First-principles data

WC run on orthorhombic Nb3Ru5Ni4 (No. 47) finished: density of states within about 0.4 eV of the Fermi level = 0.853 states/eV per atom
DFT (PBEsol) run on tetragonal TiFe3Ga2 (No. 123) finished: energy of formation = -0.28 eV/atom
hybrid DFT (HSE06) run on In5GaP5Sb (Pmm2) finished: calculated smallest direct gap = 0.776 eV
PET-OMat-S (machine-learned potential) run on BaSrAl4Ge4 (Cmmm) (remark: doubtful: it relaxed to a cell whose proportions differ from the given one's by over 8%) finished: volume = 23.3 Å³/atom
mBJ run on SnGeO4 (Cmmm) finished: hole mass (harmonic mean over directions) = 1.647 m_e
SCAN run on beta-indium monoselenide, -1% [0001] uniaxial strain finished: calculated band gap = 0.66 eV; vs experiment: unstrained InSe (P63/mmc): band gap = 1.34 eV (single crystal, 17 K, optical absorption edge)
MACE-MPA-0 (machine-learned potential) run on orthorhombic MnAu2Al (No. 47) (remark: doubtful: it relaxed to a cell whose proportions differ from the given one's by over 8%) finished: energy of formation = -0.22 eV/atom
DFT (PBEsol) run on Au4Ni3 (Cm) finished: density of states within about 0.2 eV of the Fermi level = 1.207 states/eV per atom, spin polarisation near the Fermi level = -51.64 %, largest spin moment on one atom = 0.315 μB
MACE-MPA-0 (machine-learned potential) run on trigonal AlRu2MoN4 (No. 156) (remark: without LO-TO splitting) finished: top optical phonon = 586 cm-1
GAM run on Ta3Cu2Al4 (C2/m) (remark: doubtful: it includes the strain energy of another functional's geometry) finished: energy of formation = -0.13 eV/atom
LDA (VWN) run on hexagonal Fe6AlGe (No. 187), AFM, alternating (0001) planes finished: calculated band gap = 0.00 eV
DFT (PBEsol) run on trigonal Mo2CrTaN4 (No. 164) (remark: without LO-TO splitting) finished: top optical phonon = 613 cm-1